Computed values

LDA gives GdRbSSe [P2/m, #10] a largest local spin magnetic moment μ_spin of 6.907 Bohr magnetons.
GGA-PBEsol gives CaCoF5 [C2/m, #12] ((001) plane strained biaxially by -2%) a largest local spin magnetic moment μ_spin of 3.031 Bohr magnetons, an E_strain of 9.654 meV/atom and an average in-plane stress (σxx + σyy)/2 (tensile > 0) of -4.916 GPa.
LDA gives CoIr9Ru2 [P4/mmm, #123] ((001) plane strained biaxially by +2.4%) (remark: doubtful) a largest local spin magnetic moment μ_spin of 0.246 Bohr magnetons.
HSEsol gives Fe2InGa3Se8 [C2] (spins ferromagnetic) a largest local spin magnetic moment μ_spin of 3.480 Bohr magnetons.
r2SCAN+SOC gives C14H8Fe2N6O4S4 [P-1, #2] a largest local spin magnetic moment μ_spin of 2.698 Bohr magnetons and a highest atom-resolved orbital moment mL in absolute value of 0.019 Bohr magnetons.
In experiments on unstrained Au4V (I4/m), the ordered moment is 1 μB (for V, pulsed-field magnetization). GGA-PBEsol gives Au4V [C2/m, #12] (shear strain of +3.6% between the [010] and [100] directions) (remark: doubtful: the result may have an error that comes from the set-up or the analysis) a largest local spin magnetic moment μ_spin of 2.005 Bohr magnetons.
HSE gives AgCr4MnSe8 [F-43m, #216] ((001) plane strained biaxially by -1.6%) a largest local spin magnetic moment μ_spin of 4.351 Bohr magnetons.
r²SCAN gives MnNiGe [P63/mmc] (spins up-up-down-down) a largest local spin magnetic moment μ_spin of 3.741 Bohr magnetons.
GGA-PBEsol predicts that MnN2Se2 [P-3m1, #164] ((0001) plane strained biaxially by +1.5%) has a largest local spin magnetic moment μ_spin of 3.046 Bohr magnetons.
LDA gives Cr4S8Sn [F-43m, #216] (↑↑ spin arrangement) a largest local spin magnetic moment μ_spin of 2.525 Bohr magnetons.
LDA+U predicts that C14H12CoN2O10 [P-1, #2] (remark: doubtful: the run may have ended in a false, metastable or unconverged electronic or spin state) has a largest local spin magnetic moment μ_spin of 0.927 Bohr magnetons.
r2SCAN+D3(BJ) predicts that Cl3CoCu [Cmc2_1, #36] has a largest local spin magnetic moment μ_spin of 2.523 Bohr magnetons.
HSE predicts that NiGeO3 [Cmcm] has a largest local spin magnetic moment μ_spin of 1.734 Bohr magnetons.
When unstrained TlMnF3 (Pm-3m) is measured, the ordered moment is 4.9 μB (for Mn, neutron powder diffraction). AM05 gives perovskite thallium manganese fluoride (under uniaxial strain of +2% in the [001] direction) a largest local spin magnetic moment μ_spin of 4.517 Bohr magnetons.
r2SCAN+D3(BJ) gives Cl3CoLi [Cmc2_1, #36] (magnetic moments reversed on every other (001) plane) a largest local spin magnetic moment μ_spin of 2.578 Bohr magnetons and an energy difference ΔE relative to the calculation started from ferromagnetic (FM) order of 0.63 meV per Co atom.
LDA+U predicts that C2NiO6Pb [R-3m, #166] has a largest local spin magnetic moment μ_spin of 1.806 Bohr magnetons.
GGA-PBEsol predicts that μ-Co7Nb6 (+2% [0001] uniaxial strain, lateral dimensions fixed) (remark: doubtful) has a largest local spin magnetic moment μ_spin of 0.032 Bohr magnetons and an electron spin polarization in an energy window around EF of -2.74 %.
r²SCAN predicts that Br6Rb2U [Fm-3m, #225] ((001) plane strained biaxially by +1.5%) has a largest local spin magnetic moment μ_spin of 2.135 Bohr magnetons, an E_strain of 0.738 meV/atom and an average in-plane stress (σxx + σyy)/2 (tensile > 0) of 0.229 GPa.
HSE predicts that CaFeN2Sr [C2/m, #12] (remark: not the ground state) has a largest local spin magnetic moment μ_spin of 1.884 Bohr magnetons.
PBEsol+SOC predicts that CsErO2 [R-3m, #166] has a largest local spin magnetic moment μ_spin of 2.705 Bohr magnetons and a highest atom-resolved orbital moment mL in absolute value of 4.097 Bohr magnetons.
rVV10 predicts that Br5IMg2Mn [Cm, #8] (ferromagnetically ordered) has a largest local spin magnetic moment μ_spin of 4.494 Bohr magnetons.
PBEsol+SOC predicts that RbNaMoF6 [P312] has a largest local spin magnetic moment μ_spin of 1.667 Bohr magnetons and a highest atom-resolved orbital moment mL in absolute value of 0.338 Bohr magnetons.
r²SCAN predicts that Sc3CoIn2 [P4/mmm] (at 5 GPa) (remark: doubtful) has a largest local spin magnetic moment μ_spin of 1.344 Bohr magnetons.
r2SCAN+rVV10 predicts that C2CrFeNa6O14Si2 [Pm, #6] (shear strain of +2.25% between the [010] and [100] directions) (remark: not the ground state) has a largest local spin magnetic moment μ_spin of 4.015 Bohr magnetons.